Simulation summary

When wurtzite HgTe [P63mc] (+1.2% biaxial strain in the (11-20) plane) is calculated with Stillinger-Weber (force field), the total energy per atom referenced to zero strain is 1.867 meV per atom and the average in-plane stress (tensile positive) is 0.735 GPa.
Experiment gives unstrained W2N (cubic, Fm-3m) a density of 17.8 g/cm³ (298 K). We ran PBE on W2N [P-31m] (-2% biaxial strain in the (0001) plane) and found that its cell parameter a is 5.077 Å, its c-axis length is 4.988 Å, its ρ is 17.08 g/cc, its mean distance to the closest neighbouring atom is 2.080 Å, its minimum first-shell coordination distance d$_{min}$ of W is 2.067 Å and its distance from tungsten to the furthest atom in its first coordination sphere is 2.128 Å.
When GdNiSb [F$\bar{4}$3m] is calculated with PBEsol, the maximum local spin moment is 6.807 μB.
Experimentally, HfO2 (P21/c) has a bulk modulus of 195 GPa (X-ray diffraction under pressure). When monoclinic HfO$_2$ [P2$_1$/c] is calculated with PBEsol, the B$_0$ is 203 GPa.
We ran LDA on CaV$_2$As$_2$ [P$\bar{3}$m1] and found that its cell volume per atom is 18.4 Å³/atom.
Experimentally, PbTiO3 (P4mm) has a volume of 12.63 Å³/atom (diffraction). We ran SevenNet-l3i5 (machine-learned potential) on PbTiO$_3$ [Amm2] and found that its cell volume per atom is 13.1 Å³/atom.
When ordered AlP$_{0.75}$Sb$_{0.25}$ [Cm] (under +2.4% shear between [010] and [001]) is calculated with PBEsol, the total energy per atom referenced to zero strain is 1.757 meV per atom and the shear stress is 1.046 GPa.
When In$_4$Cr$_3$FeO$_8$ [R$\bar{3}$m] is calculated with PBE+U, the cell volume per atom is 13.4 Å³/atom.
Measurements on CdSb (Pbca) find a formation enthalpy of -15.1 kJ/mol (298 K). We ran PBE on CdSb [Pmmm] and found that its formation energy from the elements is 0.11 eV/atom.
Experiment gives unstrained BaSe (Fm-3m) a bulk modulus of 39.6 GPa (298 K, isothermal). We ran r2SCAN on BaSe [Fm$\bar{3}$m] (in the BaS lattice) and found that its B$_0$ is 59 GPa.
When LiAgP$_2$S$_6$ [C2] is calculated with PBEsol (remark: doubtful), the hole effective mass (harmonic mean over directions) is 0.985 m_e.
We ran PBE on D022-TiGa3 [I4/mmm] (-2% uniaxial strain along [110]) and found that its mean ε$_{trans}$ is 0.281 %.
When Zn5S3SeTe [Imm2] (-0.5% biaxial strain in the (001) plane) is calculated with PBEsol (remark: doubtful), the hole effective mass (harmonic mean over directions) is 0.460 m_e.
We ran PBEsol on TiMoN [I4$_1$md] and found that its cell volume per atom is 11.8 Å³/atom.
We ran PBE+D3(BJ) on TaTe2 [R-3m] and found that its ρλ perpendicular to the c-axis is 11.34 10⁻¹⁶ Ω m² and its ρλ product along [001] is 36.71 10⁻¹⁶ Ω m².
We ran LAK on ordered Hg$_{0.5}$Cd$_{0.5}$Se [P3m1] (remark: doubtful: it includes the strain energy of another functional's geometry) and found that its formation energy from the elements is -0.41 eV/atom.